First-principles data

With LDA, we obtain for CoNi<sub>4</sub>Si<sub>10</sub> [R-3m, no. 166] (+1% uniaxial deformation along [0001]) a computed E<sub>g</sub> of 0.00 eV.

With GW (G0W0 from PBE), we obtain for ordered W<sub>0.5</sub>Mo<sub>0.5</sub>SSe [P-6m2, no. 187] a computed E<sub>g</sub> of 1.06 eV. As measured, W0.5Mo0.5SSe (alloy, P63/mmc) has an optical gap of 1.74 eV (nanostructure, UV-Vis absorbance).

Calculations on ZrSi7C8 [P3m1] with HSE06@PBE yield a computed E<sub>g</sub> of 1.84 eV.

Calculations on ordered CdSe<sub>0.25</sub>Te<sub>0.75</sub> [Pmm2, no. 25] (-4.5% equibiaxial strain in (100)) with HSE06@PBE yield a computed E<sub>g</sub> of 1.08 eV.

With HSE06@PBE, we obtain for γ-Si<sub>3</sub>N<sub>4</sub> [Fd-3m, no. 227] (+0.5% equibiaxial strain in (001)) a computed E<sub>g</sub> of 4.57 eV. In the lab, unstrained Si3N4 (c (cubic), Fd-3m) shows a band gap of 4.8 eV.

Calculations on Ga<sub>3</sub>Nb<sub>3</sub>N<sub>8</sub> [Pm, no. 6] with HSE06@PBE yield a computed E<sub>g</sub> of 2.98 eV.

With PBE, we obtain for PbCuOS [Pmmm, no. 47] a computed E<sub>g</sub> of 0.00 eV.

With PBE, we obtain for B2NP [R3m] (Pm order with 50% unlike pairs) a computed E<sub>g</sub> of 0.34 eV.

Calculations on Ba<sub>2</sub>SbVO<sub>6</sub> [Pm, no. 6] with HSE06 yield a computed E<sub>g</sub> of 0.00 eV.

Calculations on Al4GaInN6 [Cm] with HSE06@PBE yield a computed E<sub>g</sub> of 3.65 eV.

With PBE0@PBE, we obtain for α-quartz-type AlPO<sub>4</sub> (-2.4% equibiaxial strain in (11-20)) a computed E<sub>g</sub> of 8.61 eV. As measured, unstrained AlPO4 (phase not stated) has an optical gap of 8.1 eV.

Calculations on Zn<sub>2</sub>Sc<sub>3</sub>AlO<sub>8</sub> [R-3m, no. 166] with PBEsol yield a computed E<sub>g</sub> of 3.20 eV.